Calculated properties

When 19H-SiC in P3m1 is calculated with DFT (r2SCAN), the refractive indices for light polarised (across c) is 2.562 and the refractive indices for light polarised (along c) is 2.606. In the lab, SiC (P63mc) shows a refractive index of 2.648 (at 546.1 nm, in the basal plane, minimum deviation). In the lab, SiC (moissanite, P63mc) shows a refractive index of 2.654 (single crystal, at 755 nm, along c).
When RbK2Au3Sb2 in R-3m is calculated with r2SCAN+rVV10, the field gradient Vzz (Au) is -40.1 ×10²¹ V/m², the field gradient's asymmetry (Au) is 0.21, the quadrupole coupling size (Au) is 530 MHz and the highest NQR line (Au) is 267 MHz.
We ran DFT (r2SCAN) on the 193Ir Mössbauer spectrum of Ir1 Mo2 Ta3 in Cmmm and found that its quadrupole splitting (Ir) is 4.12 mm/s, its field gradient Vzz (Ir) is 26.7 ×10²¹ V/m² and its field gradient's asymmetry (Ir) is 0.09.
When Fe1 Ga2 Ru4 Zn1 in P4/mmm is calculated with r2SCAN+SOC, the orbital moments (spins along b, Fe) is 0.055 μB and the orbital moments (spins along b, Ru) is -0.002 μB.
When a-As–Sb–Se (14 at.% As, 25 at.% Sb and 61 at.% Se) is calculated with DFT (r2SCAN), the static dielectric constant is 18.063.
We ran DFT (r2SCAN) on Ag1 Cu4 F7 in Imm2 and found that its rms displacement along one axis at 0 K (Ag) is 0.055 Å, its rms displacement along one axis at 0 K (Cu) is 0.047 Å and its rms displacement along one axis at 0 K (F) is 0.070 Å.
When TaNbV2O6 in R3 is calculated with r2SCAN+U, the rms displacement along one axis at 298 K (Ta) is 0.058 Å, the rms displacement along one axis at 298 K (Nb) is 0.060 Å, the rms displacement along one axis at 298 K (V) is 0.066 Å and the rms displacement along one axis at 298 K (O) is 0.075 Å.
When Hf1 Pd3 Pt4 in Immm is calculated with DFT (r2SCAN), the field gradient Vzz (Hf) is 8.05 ×10²¹ V/m², the field gradient's asymmetry (Hf) is 0.39, the quadrupole coupling size (Hf) is 656 MHz and the highest NQR line (Hf) is 138 MHz.
We ran DFT (r2SCAN) on Mo3 O12 Y2 in P-421m and found that its electron polaron mass is 5.3 m_e.
When the 193Ir Mössbauer spectrum of B2 Ir1 Nb2 in P4/mbm is calculated with DFT (r2SCAN), the quadrupole splitting (Ir) is -0.90 mm/s, the field gradient Vzz (Ir) is -5.84 ×10²¹ V/m² and the field gradient's asymmetry (Ir) is 0.00.
We ran DFT (r2SCAN) on the 197Au Mössbauer spectrum of Al3 Au1 Rh2 in P4/mmm and found that its quadrupole splitting (Au) is 0.65 mm/s, its field gradient Vzz (Au) is 6.15 ×10²¹ V/m² and its field gradient's asymmetry (Au) is 0.00.
We ran r2SCAN+U on Cr1 F6 Hg1 in P-1 and found that its mean Bader basin volume (Hg) is 18.2 Å³, its mean Bader basin volume (Cr) is 6.4 Å³ and its mean Bader basin volume (F) is 14.1 Å³.
When Ag1 As1 O2 in C2 is calculated with DFT (r2SCAN), the rms displacement at 298 K (Ag, a) is 0.118 Å, the rms displacement at 298 K (Ag, b) is 0.164 Å, the rms displacement at 298 K (Ag, c) is 0.136 Å, the rms displacement at 298 K (As, a) is 0.102 Å, the rms displacement at 298 K (As, b) is 0.101 Å and the rms displacement at 298 K (As, c) is 0.103 Å.
We ran r2SCAN with HSE06 band edges on Si on V's site in Zn4V2O9 in P21 (site 2a at 0.36 0.19 0.52, in the growth that favours it most) and found that its formation energy with Fermi level at valence band top (charge 0) is 1.90 eV and its formation energy with Fermi level at valence band top (charge -1) is 2.81 eV.
When a Cr_{Ti} center in ilmenite-type TiSnO3 (in the growth that favours it most) is calculated with r2SCAN+rVV10 with HSE06 band edges (remark: further charges may be stable), the formation energy with Fermi level at valence band top (charge -1) is 0.97 eV.
We ran DFT (r2SCAN) on YIrH3 in Cmcm and found that its field gradient Vzz (Ir) is 21.1 ×10²¹ V/m², its field gradient's asymmetry (Ir) is 0.03, its quadrupole coupling size (Ir) is 417 MHz and its highest NQR line (Ir) is 208 MHz.
When Nb6PdAu in Cmmm is calculated with DFT (r2SCAN), the field gradient Vzz (Au) is 5.31 ×10²¹ V/m² and the field gradient's asymmetry (Au) is 0.47.
When Co1 Fe7 in P2/m is calculated with r2SCAN+SOC, the orbital moments (spins along [1 0 0.12], Co) is 0.071 μB and the orbital moments (spins along [−0.09 0 1], Co) is 0.075 μB.
We ran HSE06+SOC on electrons in As1 Ba3 N1 in C2/m and found that its highest power factor over relaxation time (with a coefficient of at least 100 microvolt per K, 300 K) is 8.0 ×10¹⁰ W/(m K² s).
When TaN on β-Ga2O3(100) is calculated with DFT (r2SCAN), the interface energy is -0.35 J/m².
We ran DFT (r2SCAN) on Na2 O13 Ti6 in C2/m and found that its rms displacement at 298 K (Na, a) is 0.143 Å, its rms displacement at 298 K (Na, b) is 0.169 Å, its rms displacement at 298 K (Na, c) is 0.294 Å, its rms displacement at 298 K (Ti, a) is 0.071 Å, its rms displacement at 298 K (Ti, b) is 0.064 Å and its rms displacement at 298 K (Ti, c) is 0.069 Å.
When Co3 Ge5 Y2 in Ibam is calculated with r2SCAN+SOC, the magnetic anisotropy constant is 0.035 MJ/m³ and the magnetic anisotropy energy is 0.036 meV per magnetic atom.
When holes in Au1 Cd1 Rb1 S2 in Pcca is calculated with r2SCAN+SOC, the highest power factor over relaxation time (600 K) is 13 ×10¹⁰ W/(m K² s).
When Ir2 Ni2 Ti3 in C2/m is calculated with DFT (r2SCAN), the quadrupole coupling size (Ir) is 278 MHz and the highest NQR line (Ir) is 156 MHz.